HSE03 predicts that a Bi_Sb center in ZrYSb (space group I4/mmm, tetragonal) (1 in every 10 substituted) has a near-Fermi-level density of states (DOS, window half-width ≈ 0.4 eV) of 0.853 states/eV per atom.

r2SCAN+rVV10 gives MnWV6 (space group P4/mmm, tetragonal) a near-Fermi-level density of states (DOS, window half-width ≈ 0.4 eV) of 1.174 states/eV per atom.

HISS predicts that the (100) Al2Fe8Si surface (space group C2/m, monoclinic) (15.0 Å thin film) (remark: doubtful) has an electron work function of 4.0 eV.

DFT-r2SCAN predicts that a (001) film of YS (about 11 Å thick) has an electron work function of 2.2 eV.

mBEEF predicts that the (100) CdFrP surface (space group P4/nmm, tetragonal) (20.2 Å thin film) (remark: doubtful: it includes the strain energy of another functional's geometry) has a γ_surf of 0.3 J/m².

r2SCAN+SOC predicts that CuAu9 (space group P2/m, monoclinic) (remark: doubtful: it includes the strain energy of another functional's geometry) has a formation enthalpy of 0.0 eV/atom.

DFT-HSE06 predicts that a neutral Va_Ag center in AgCa2O6At (space group R3, rhombohedral) (40-site supercell) has a calculated energy gap between occupied and unoccupied states of 0.000 eV.

DFT-PBEsol predicts that a neutral Yb_Bi center in half-Heusler BiPdYb (24-atom cell, chemical potentials of the pure elements) has a defect formation energy of 1.1 eV.

DFT-r2SCAN predicts that VMnRbBr6 (space group P312, trigonal) has a DOS spin polarization near E_F of 100 % and a maximum local spin moment of 4.563 Bohr magnetons.

MS1 gives SrCa5O6 (space group C2/m) a calculated widest gap in the density of states around E_F of 4.173 eV and a calculated energy gap between occupied and unoccupied states of 4.173 eV.

DFT-r2SCAN gives HfSc2MgO6 (space group R3, rhombohedral) a lattice parameter along the a axis of 5.311 Å and a c-axis lattice parameter of 14.21 Å.

HSEsol predicts that AlNi2TaGe2 (space group I4mm, tetragonal) has a mean atomic volume of 13 A^3/atom.

B3PW91 gives a Mo_Bi center (6-fold site) in β-NbBiO4 (1 in every 4 substituted) a calculated widest gap in the density of states around E_F of 2.517 eV, a calculated energy gap between occupied and unoccupied states of 2.517 eV, a net spin magnetic moment per cell of 3 Bohr magnetons and a maximum local spin moment of 2.494 Bohr magnetons. In experiments on undoped NbBiO4 (P-1), the band gap is 3.36 eV (powder, diffuse reflectance).

DFT-PBEsol gives a (10-11) film of TaTi2 (t ≈ 9 Å, outermost Ti atoms replaced with Sc) a near-Fermi-level density of states (DOS, window half-width ≈ 0.2 eV) of 1.460 states/eV per atom.

HSE03 predicts that the (100) WRuO5 surface (space group Pmma, orthorhombic) (9.6 Å thin film) (remark: doubtful: it includes the strain energy of another functional's geometry) has a γ_surf of 0.9 J/m².

DFT-PBEsol predicts that NiPtO3 (space group R-3) (remark: not the ground state) has a magnetization M of 0.4 μB per atom.